Computed values

Within r2SCAN, rhombohedral Co₃Nb₂Pt (R3̄m, No. 166) (uniaxial strain ε = -1% along [11̄00]) is found to have a mean ε_trans of 0.301 %.

Within PET-OMAD-S (machine-learned potential), Ba2N (R-3m) (remark: doubtful: it includes the strain energy of another functional's geometry) is found to have an E_f of -0.50 eV atom⁻¹.

triclinic AgAuBaSeSiTe₃ (P1, No. 1) was studied in PET-OMat-S (machine-learned potential) (remark: without LO-TO splitting), where its highest Γ-point phonon frequency equals 380 cm-1.

Within HSE06, hexagonal CrSe (P6₃/mmc, No. 194) is found to have an electronic density of states near the Fermi level (within about 0.2 eV) of 0.171 states/eV per atom, a spin polarization P close to the Fermi level of 78.90 % and a maximum local spin moment of 3.804 μ_B. As measured, CrSe (P63/mmc) has an ordered moment of 2.9 μB (powder, for Cr, in the basal plane, neutron diffraction).

Within HSE06, orthorhombic CuGaHg₂S₄ (Ama2, No. 40) is found to have a calculated energy band gap of 0.86 eV.

tetragonal Pb₂Ru (P4/mmm, No. 123) was studied in PBEsol+DMFT, where its largest persistent d-electron local moment in the paramagnet equals 0.153 μ_B, its highest instantaneous on-site magnetic moment of the d electrons equals 1.490 μ_B and its quasi-particle mass in units of the bare band mass equals 1.125.

rhombohedral FHfN (R3̄m, No. 166) was studied in r2SCAN+D3(BJ), where its E_f equals -2.83 eV atom⁻¹.

Within TM, AgIn5 (Cmmm) (remark: doubtful: it includes the strain energy of another functional's geometry) is found to have an E_f of 0.03 eV atom⁻¹.

Within rSCAN, hexagonal InNi₂ (P6₃/mmc, No. 194) is found to have an electronic density of states near the Fermi level (within about 0.2 eV) of 0.651 states/eV per atom.

Heusler FeCo2Ge (Fm-3m) (-2% biaxial strain in the (110) plane) was studied in SevenNet-l3i5 (machine-learned potential), where its average volume per atom equals 11.6 A^3/atom.

triclinic C₁₆H₈F₆O₆S₂ (P1̄, No. 2) was studied in GW (G0W0 from PBE), where its calculated Eg^dir equals 3.913 eV.

Within PBEsol, tetragonal Ba₂HfO₄ (I4/mmm, No. 139) is found to have a c33 of 206.1 GPa, a c44 of 45.03 GPa, a Poisson's ratio (Voigt–Reuss–Hill average) of 0.283, a polycrystalline longitudinal elastic wave velocity vl of 5.211 km/s, a S-wave velocity of the polycrystalline material of 2.868 km/s and a Debye temperature from elastic constants of 374.8 K.

hexagonal C₂Cr₃Ga (P6₃/mmc, No. 194) was studied in r2SCAN, where its E_f equals -0.08 eV atom⁻¹.

Within SevenNet-0 (machine-learned potential), tetragonal FeGa₂Pt (P4/mmm, No. 123) is found to have a c44 of 25.73 GPa, a Poisson's ratio (Voigt–Reuss–Hill average) of 0.407, a polycrystalline longitudinal elastic wave velocity vl of 3.559 km/s, a S-wave velocity of the polycrystalline material of 1.409 km/s and a Debye temperature from elastic constants of 196.4 K.

Within r2SCAN, orthorhombic Hg₃PbS₂Se₂ (Fmm2, No. 42) is found to have an average volume per atom of 29.9 A^3/atom.

monoclinic Fe₃Mn (P2/m, No. 10) was studied in PET-OMat-S (machine-learned potential), where its bulk modulus K equals 172 GPa.

orthorhombic SSe₂TeZn₄ (Pmm2, No. 25) (at p = 2 GPa) was studied in HSE06@PBE, where its calculated Eg^dir equals 1.985 eV.

Within MN12-SX, MgAl2SiO6 (R-3) is found to have an electron effective mass m* of 0.40 m_0.

Within MACE-MPA-0 (machine-learned potential), Sc5In3 (P63/mcm) is found to have an E_f of -0.36 eV atom⁻¹.

rhombohedral InSc₂Se (R3̄m, No. 166) (uniaxial strain ε = +1.5% along [112̄0]) was studied in PBEsol, where its average volume per atom equals 21.8 A^3/atom.

tetragonal Cl₅Cs₂Tl (I4mm, No. 107) (uniaxial strain ε = -1.5% along [110]) was studied in HSE06, where its electron effective mass m* equals 0.71 m_0.

Within RPA@r2SCAN, monoclinic H₆Li₃Rh (C2/m, No. 12) is found to have an E_f of -0.38 eV atom⁻¹.

Within HSE06, orthorhombic I₂Li₅N (Immm, No. 71) (fixed Li₅NBr₂ cell) is found to have a mean nearest-neighbor separation of 2.072 Å and an average I-site bond length (6 nearest neighbors) of 2.731 Å.

rhombohedral InO₄ScZn (R3m, No. 160) (biaxially strained by -1% in the (0001) plane) was studied in PBEsol, where its average volume per atom equals 12.4 A^3/atom.